DFT results

1. HfIn₂MgO₆ in R-3, -1.5% uniaxial strain along [1-100]: PET-MAD-S 1.6 (machine-learned potential) volume 12.3 Å³/atom
2. Y2AuZn3 in P4mm: PBEsol volume 19.4 Å³/atom
3. HgMg₃TeSe₃ in R3m: mBEEF volume 28.6 Å³/atom
4. rocksalt InN in Fm-3m, -0.8% biaxial strain in the (001) plane: GFN1-xTB (tight binding) volume 14.2 Å³/atom; vs experiment: unstrained InN (P63mc): volume 15.39 Å³/atom (diffraction)